Calculated properties

We ran MACE-MPA-0 (machine-learned potential) on TiMoSi2 (P21/m) (remark: doubtful: it relaxed to a cell whose proportions differ from the given one's by over 8%) and found that its V/N is 14.4 A^3/atom.

We ran PET-OMAD-S+D3(BJ) (machine-learned potential) on BaCl₂ (Pnma, no. 62) (-2.4% (001) biaxial strain) and found that its V/N is 26.5 A^3/atom. In the lab, unstrained BaCl2 (Pnma) shows a volume of 29.24 Å³/atom (diffraction).